| formula | symmetry | case | method | remark | result | experiment |
|---|---|---|---|---|---|---|
| Sn4Ge4Se5Te3 | Pm | sheet, 2 layers | TPSS | doubtful | valence band maximum below the vacuum level 4.18 eV | - |
| Au2Y5Sb | I4/mcm, tetragonal | - | r²SCAN+SOC | - | DOS near E_F (about ±0.4 eV) 0.763 states/eV per atom | - |
| Ca3SnO | P4/mmm | - | MACE-MPA-0 (machine-learned potential) | - | mean atomic volume 23.1 Å³/atom | Ca3SnO (Pm-3m): volume 22.59 Å³/atom (diffraction) |
| ordered CdSe0.5Te0.5 | I-42d, tetragonal | (110) facet, 6.7 Å thick film | PBEsol | - | conduction band minimum below the vacuum level 3.98 eV | - |
| InSbSe3 | Cmc21 | - | HISS | - | calculated E_g^dir 1.605 eV; m_h* (harmonic average over directions) 0.417 m_0 | InSbSe3 (Pnma): band gap 0.92 eV (optical measurement) |
| BaZnOS (barium zinc oxysulfide) | Pca21, orthorhombic | - | HSEsol | doubtful: differences from other cells or methods may come from unequal k-meshes, smearings or other settings | calculated E_g^dir 2.924 eV | - |
| ordered In2Al2.5Ga0.5As4Bi | C2, monoclinic | - | PET-OMat-S (machine-learned potential) | - | mean atomic volume 27.7 Å³/atom | - |
| SbSeCl | R-3m, rhombohedral | 2D form, 1L | PBEsol+D3(BJ) | doubtful | conduction band minimum below the vacuum level 5.42 eV | - |
| AlRhMo2 | P4/mmm, tetragonal | - | HSE06 | - | calculated band gap 0.00 eV | - |
| MoSc5N6 | C2/m, monoclinic | (010) facet, 4.7 Å thick film | rev-vdW-DF2 | - | DOS near E_F (about ±0.2 eV) 0.523 states/eV per atom | - |
| Ni5Ge | - | (100) thin film, thickness ≈ 11 Å, Pt substituted for the outermost Ni | r2SCAN | - | DOS near E_F (about ±0.2 eV) 0.827 states/eV per atom; near-E_F spin polarization -45.77 %; highest spin moment of any atom 0.649 μ_B | - |
| RuBa2LiO6 | Fm-3m, cubic | (110) facet, 5.6 Å thick film | HISS | - | magnetic moment per atom 0.10 μB/atom | - |
| Mo3Ti2 | R-3m, rhombohedral | (11-20) facet, 8.8 Å thick film | BEEF-vdW | doubtful: it includes the strain energy of another functional's geometry | surface energy per unit area 2.42 J/m2 | - |
| BaIrAs2 | Cmcm | (001) surface, 9.0 Å film | SOGGA | - | work function φ 3.29 eV | - |
| IrCr3Hf2 | P63/mmc, hexagonal | - | r²SCAN+rVV10 | - | DOS near E_F (about ±0.4 eV) 0.878 states/eV per atom | - |
| Mg5Bi | P-62m | - | HSE06 | doubtful | DOS near E_F (about ±0.2 eV) 0.443 states/eV per atom | - |
| RuRhTe4 | P21/c | neutral Te vacancy (next to 2 Rh, 1 Ru and 1 Te), 24-atom cell | PBEsol | - | DOS near E_F (about ±0.4 eV) 0.376 states/eV per atom | - |
| CuAuCaGe2 | I-4m2, tetragonal | (100) facet, 10.6 Å thick film | r²SCAN+SOC | - | work function φ 4.16 eV | - |
| SrO3 | Aea2, orthorhombic | - | r²SCAN+D3(BJ) | - | m_h* (harmonic average over directions) 2.068 m_0 | - |
| U2SbN2 | I4/mmm, tetragonal | (100) facet, 7.6 Å thick film | PBEsol+SOC | doubtful | DOS near E_F (about ±0.2 eV) 1.760 states/eV per atom; highest spin moment of any atom 0.775 μ_B; largest absolute orbital contribution to an atom's magnetic moment 1.126 μ_B | - |
| CrCuGeS4 | C2/m, monoclinic | point defect Ge_S^0 (next to 1 Cr, 1 Cu and 2 Ge), 28-atom supercell, referenced to the pure elements | PBEsol | doubtful: it relaxed to a cell whose proportions differ from the given one's by over 8% | defect formation enthalpy ΔH_f 2.34 eV | - |
| NbFePbBaO6 | F-43m, cubic | - | PBEsol+SOC | - | highest spin moment of any atom 3.938 μ_B; largest absolute orbital contribution to an atom's magnetic moment 0.024 μ_B | - |
| Ti3NbO8 | Pmm2, orthorhombic | point defect v_Ti^0 (site 2 of 3), supercell size: 24 atoms | r2SCAN | - | average nearest-neighbor outward relaxation at the defect site 0.164 Å; max. displacement of host atoms 0.475 Å | - |
| Pd6LuNaO8 | Pm-3, cubic | - | SCAN | - | calculated energy separation between the highest filled and lowest empty states 0.000 eV | - |